r2SCAN run on CrB-type YSi in Cmcm, (010) surface (remark: on (010), next to Si and Y) finished: activation barrier E_a for dissociative adsorption of H₂(g) calculated with the r2SCAN functional = 0.24 eV, energy barrier for H₂ dissociation from the molecularly adsorbed state (r²SCAN) = 0.41 eV, H₂ dissociation TS energy (r2SCAN) = 0.24 eV, adsorption energy ΔE_ads of H₂ dissociated into neighboring fragments, calculated with r2SCAN = -0.30 eV
r2SCAN run on AlCu₃Pd₆ in P2₁/m finished: bulk modulus = 173 GPa
r2SCAN run on KVO₅Se in P2₁ finished: atomic volume = 18.1 Å³ per atom
r2SCAN run on AlGaYDyO₆(1-12) surface in P-1 finished: surface energy = 1.55 J m⁻²
r2SCAN+U run on Ga₂Ni₄CuSr₄NaTe₄O₂₄ in P-1 (remark: the magnetic order is undecided) finished: largest atom-resolved magnetic moment = 1.69 Bohr magnetons, net magnetization = 0.00 T, Fermi-level spin polarization magnitude = 0.00 %, energy advantage of parallel spin alignment over the best alternative arrangement = -4 meV per magnetic atom
r2SCAN run on zirconium monosilicide (ZrSi) in P2₁3 finished: atomic volume = 18.8 Å³ per atom; vs measured: ZrSi (Cmcm): volume 17.49 Å³/atom (diffraction)
r2SCAN run on Ga₂Mo(11-21) surface in P6₂22 finished: surface energy = 1.42 J m⁻²
r2SCAN run on Ti2O3F2 in Cmmm finished: total magnetic moment per atom = 0.00 μB per atom
r2SCAN run on scheelite-type CaMoO4 in I41/a, neutral O vacancy, O-rich finished: defect formation enthalpy ΔH_f = 5.38 eV
r2SCAN run on WEr₃N₃ in P4/nmm finished: bulk modulus = 198 GPa
the study of a defect (r2SCAN, against HSE06's band edges) run on wurtzite-derived beryllium silicon nitride, F in an interstitial position (Fᵢ) finished: ΔE_f of the defect at midgap under optimal growth conditions for its formation = 6.06 eV, E_f(F_i) at E_F = E_VBM + E_g/2 with μ_F at its elemental value = 1.77 eV
r2SCAN+rVV10 run on chalcopyrite SnMgSb₂ finished: enthalpy of formation = -0.19 eV atom⁻¹
r2SCAN run on Mg₂Sc₂La₃BaGe₄H₃ in P4/nmm finished: atomic volume = 21.3 Å³ per atom
r2SCAN+U run on CrNaF₆(011) surface in R-3 finished: surface energy = 0.12 J m⁻²
r2SCAN run on TlTa2S4 in P21/m, (001) surface, another cut (remark: perhaps lowered by a distortion) finished: surface energy = 0.29 J m⁻²
r2SCAN run on Ca₃Ba₂Si₂N₆ in P-1 finished: total magnetic moment per atom = 0.00 μB per atom